compound  symmetry  case  functional  volume [Å³/atom]  experiment
manganese(II) selenite  No. 62  -  r2SCAN+U  12.4  volume 12.33 Å³/atom (diffraction)
Ag2ReCl6  R-3  -  HSE06+D3  22.6  volume 23.19 Å³/atom (293 K, diffraction)
Li₂FeN₂  No. 72  NM calculation  DFT-r2SCAN  9.6  -
CaVF₅  No. 15  -  r2SCAN+U  14.5  -
SbAs₃Se₆  No. 1  -  r2SCAN+D4  27.3  -
Nb3Sb2Te5  I-43m  -  r2SCAN+rVV10  23.9  -
EuGaSn  No. 194  -  DFT-r2SCAN  26.7  volume 26.69 Å³/atom (292 K, diffraction)
tungstia  No. 183  -  DFT-r2SCAN  14.3  WO3 (P21/c): volume 13.22 Å³/atom (diffraction)
Cr₃TeBr₆F  No. 156  -  r2SCAN+rVV10  25.0  -
LiLaAs  No. 194  -  DFT-PBE  22.4  -
tetragonal lithium manganese(III,IV) oxide  -  -  r2SCAN+U  10.0  LiMn2O4 (Fd-3m): volume 9.98 Å³/atom (diffraction)
MgAu₃  No. 139  -  DFT-r2SCAN  17.3  MgAu3 (Cmcm): volume 16.92 Å³/atom (diffraction)
Cs₂AuF₅  No. 12  -  DFT-r2SCAN  22.1  -
NbI₂Br  No. 12  -  r2SCAN+rVV10  32.0  -
Pt₃Ga  No. 127  -  DFT-PBE  15.3  volume 14.76 Å³/atom (diffraction)
HgGaCl₄  No. 2  -  rev-vdW-DF2  26.9  -
K₂RuTaO₆  No. 225  -  r2SCAN+rVV10  12.1  -
Cu2Mn2GeS5  C2  -  DFT-r2SCAN  19.4  -
Ag₂MnGaTe₄  No. 31  -  DFT-r2SCAN  30.8  -
RuPdGa₂  No. 225  -  DFT-r2SCAN  13.9  -
MgIn3  Pm-3m  -  DFT-PBE  25.4  -
EuPtCd  No. 62  -  DFT-r2SCAN  23.1  -
K2AgCrCl6  P-3m1  -  r2SCAN+U  27.5  -
KP  P212121  -  DFT-r2SCAN  27.9  volume 27.59 Å³/atom (diffraction)
enargite-type copper(I) tetrathiophosphate  -  -  DFT-r2SCAN  17.1  volume 17.52 Å³/atom (diffraction)
HfCrSi  Pnma  -  DFT-r2SCAN  15.8  -
Na3AgBi2O6  C2  -  DFT-r2SCAN  13.8  -
K4HgP2  R-3m  -  r2SCAN+rVV10  35.0  volume 35.78 Å³/atom (diffraction)
Na₃Y₃I₂Br₁₀  No. 10  -  DFT-PBE  48.2  -
CuMnP₂Se₆  No. 5  -  r2SCAN+rVV10  22.6  -
YMgB₆  No. 65  -  DFT-r2SCAN  10.4  -
AgBr₂  No. 164  -  r2SCAN+rVV10  25.9  -